Simulation summary

PBE+D3(BJ) predicts that hexagonal Al₂SeS (space group P-6m2) (-2.25% (0001) biaxial strain, out-of-plane dimension fixed) has a mean distance to the nearest neighbour of 2.358 Å, a shortest distance from Al to its first shell of neighbours of 2.312 Å and a longest distance from Al to its first shell of neighbours of 2.568 Å.

DFT (PBE) gives Heusler Ni₂MnGe (space group Fm-3m) a density of states within about 0.2 eV of the Fermi level of 0.672 states/eV per atom, a mean Fermi velocity of 4.079 10⁵ m/s, a spin polarisation near the Fermi level of -23.88 % and a largest spin moment on one atom of 3.434 μB.

MACE-MPA-0 (machine-learned potential) gives tetragonal GaAl₂Sb₃ (gallium aluminum antimonide) (space group I-4m2) (-1% uniaxial strain parallel to [001]) a lowest optical phonon at the zone centre (negative if imaginary) of 59.64 cm⁻¹.

HSE06 hybrid DFT gives tetragonal TlAl₂CP (space group P4mm) a calculated band gap of 0.6 eV.

DFT (PBEsol) gives a two-dimensional (2D) nanosheet of WTeSe₆ a density of states within about 0.2 eV of the Fermi level of 0.559 states/eV per atom.

PBE+D3 predicts that monoclinic MgCdZnO₃ (magnesium cadmium zinc oxide) (space group Cm) (strained +3% in shear between [010] and [001]) has an energy relative to the unstrained cell of 1.827 meV/atom and a shear stress of 1.447 GPa.

DFT (PBEsol) gives GeSiO4 (space group P21) a volume of 15 Å³/atom.

PET-OMat-S (machine-learned potential) predicts that monoclinic ScLuTa₂O₈ (scandium lutetium tantalum oxide) (space group P2) (+1.5% uniaxial strain parallel to [001]) has a volume of 12 Å³/atom.

DFT (PBE) predicts that Cs2NbPAs (space group Immm) has a formation energy of 0.0 eV/atom.

DFT (PBE) gives orthorhombic AlB₅P₆ (space group Amm2) (under an applied pressure of 3 GPa) a density of states within about 0.4 eV of the Fermi level of 0.092 states/eV per atom.

HSE06 hybrid DFT gives Cd2STe (space group P3m1) a calculated band gap of 0.9 eV.

WC gives trigonal ScInGa₂O₆ (scandium indium gallium oxide) (space group P3m1) ((0001)-plane biaxial strain: +1%) a mean electron effective mass of 0.23 m_e.

DFT (PBE) gives tetragonal Sr₂TiMnO₆ (strontium titanium manganese oxide) (space group P4/mmm) (+2.4% uniaxial strain parallel to [110]) (remark: not the ground state; doubtful) a density of states within about 0.2 eV of the Fermi level of 0.102 states/eV per atom and a spin polarisation near the Fermi level of 84.37 %.

r2SCAN meta-GGA gives rhombohedral Ti₃V₂N₅ (titanium vanadium nitride) (space group R-3m) a volume of 9 Å³/atom.

DFT (PBEsol) predicts that quartz (SiO₂) (space group P3₂21) (-1.2% uniaxial strain parallel to [0001]) has a volume of 13 Å³/atom. In the lab, unstrained SiO2 (P3221) shows a volume of 12.56 Å³/atom (diffraction).

PBE+D3(BJ) gives alpha-SnO ((001)-plane biaxial strain: +0.8%) an energy relative to the unstrained cell of 0.864 meV/atom and a mean in-plane stress, positive in tension of 1.256 GPa.